Calculations on CuMg2GaSe4 in I-42m with DFT (r2SCAN) yield an average volume per atom of 24.0 Å³/atom.
Calculations on KLiSn in Cmcm with DFT (r2SCAN) yield an average volume per atom of 37.7 Å³/atom.
Calculations on Zn2MgP2 in P-3m1 with DFT (r2SCAN) yield an average volume per atom of 17.3 Å³/atom.
With DFT (r2SCAN), we obtain for Na2AlF5 in Cmcm an average volume per atom of 13.5 Å³/atom.
Calculations on Al4SrO7 in C2/c with hybrid DFT (HSE06) yield an average volume per atom of 13.1 Å³/atom. As measured, Al4SrO7 (C2/c) has a volume of 13.03 Å³/atom (diffraction).
Calculations on TaCa3N3 in Cmcm with DFT (r2SCAN) yield an average volume per atom of 17.1 Å³/atom.
Calculations on CuMn3Nd2Ge4 in P-4m2 with DFT (r2SCAN) yield an average volume per atom of 18.6 Å³/atom.
With DFT (r2SCAN), we obtain for Al3InTe4 in P63mc an average volume per atom of 33.8 Å³/atom.
Calculations on Pt2TlS3 in P-3m1 with DFT (r2SCAN) yield an average volume per atom of 22.3 Å³/atom.
With r2SCAN+U, we obtain for Ni3Na2O6 in C2/m an average volume per atom of 10.4 Å³/atom.
Calculations on Ti5Te4 in I4/m with DFT (PBEsol) yield an average volume per atom of 20.6 Å³/atom. When Ti5Te4 (I4/m) is measured, the volume is 21.65 Å³/atom (diffraction).
Calculations on Sn5SbTe4 in I4/mmm with optB86b-vdW yield an average volume per atom of 31.4 Å³/atom.